Computed values

According to r2SCAN, Bi substituting for Ge (BiGe) (site 3 of 6) in CGe6Si3 (Cm) (on 1 of 18 sublattice sites) has an a-axis length of 6.695 Å, a unit-cell parameter b of 3.867 Å, a unit-cell edge length c of 15.90 Å, a ⟨dNN⟩ (dopant site, 4-fold coordination) of 2.630 Å and a change in cell volume per atom of 2.872 %.
According to PBEsol, Re substituting for Ni (ReNi) in L12 MnNi3 (Pm-3m) (on 1 of 24 sublattice sites) (remark: doubtful) has an a-axis length of 3.516 Å, a ⟨dNN⟩ (dopant site, 12-fold coordination) of 2.507 Å and a change in cell volume per atom of 1.028 %.
At the r2SCAN level, Ag3In9Ni2Pd (P3m1) shows an a-axis length of 4.610 Å and a unit-cell edge length c of 16.58 Å.
At the r2SCAN level, Ag6AuIn2 (C2/m) shows an a-axis length of 9.481 Å, a unit-cell parameter b of 4.137 Å, a unit-cell edge length c of 8.945 Å, a ρ_calc of 10.86 g/cm3, an average distance from each atom to its closest neighbor of 2.906 Å and a conventional unit-cell parameter β of 110.6 degrees.
At the r2SCAN level, Ga4InN5 (Cm) shows an a-axis length of 10.78 Å, a unit-cell parameter b of 3.240 Å and a unit-cell edge length c of 7.972 Å.
According to r2SCAN, W2Mo13 (P-1) has an a-axis length of 5.226 Å, a unit-cell parameter b of 7.051 Å, a unit-cell edge length c of 7.054 Å, a ρ_calc of 11.41 g/cm3, an average distance from each atom to its closest neighbor of 2.726 Å and a shortest interatomic distance of 2.726 Å.
According to r2SCAN, In substituting for Ga (InGa) in Ga2Te5 (I4/m) (on 1 of 8 sublattice sites) has an a-axis length of 8.168 Å, a unit-cell edge length c of 6.984 Å, a ⟨dNN⟩ (dopant site, 4-fold coordination) of 2.808 Å and a change in cell volume per atom of 1.350 %.
Measurements on NpOSe (P4/nmm) find a = 3.873, c = 6.924 Å (100 K, diffraction). According to PBEsol, NpOSe (P4/nmm) has an a-axis length of 3.812 Å, a unit-cell edge length c of 6.876 Å, a ρ_calc of 11.04 g/cm3, an average distance from each atom to its closest neighbor of 2.519 Å and a Np–neighbour distance averaged over the 4 closest atoms of 2.282 Å.
According to r2SCAN, Ge3LaRu (I4mm) has an a-axis length of 4.435 Å, a unit-cell edge length c of 10.14 Å, a ρ_calc of 7.621 g/cm3, an average distance from each atom to its closest neighbor of 2.569 Å and a shortest interatomic distance of 2.372 Å.
According to r2SCAN, Pd substituting for Ni (PdNi) in MoNiRu2 (P4/mmm) (on 1 of 8 sublattice sites) has an a-axis length of 3.821 Å, a unit-cell edge length c of 3.658 Å, a ⟨dNN⟩ (dopant site, 12-fold coordination) of 2.700 Å and a change in cell volume per atom of 0.969 %.
As measured, Pt3Te4 (R-3m) has a = 3.99, c = 35.4 Å (trigonal layered mitrofanovite, single crystal, hexagonal setting, synchrotron X-ray diffraction). At the r2SCAN level, mitrofanovite Pt3Te4 shows an a-axis length of 4.007 Å and a unit-cell edge length c of 36.92 Å.
According to r2SCAN, BaMgAg2In (I-4m2) has an a-axis length of 4.589 Å, a unit-cell edge length c of 12.62 Å, a ρ_calc of 6.151 g/cm3, an average distance from each atom to its closest neighbor of 3.002 Å and a shortest interatomic distance of 2.866 Å.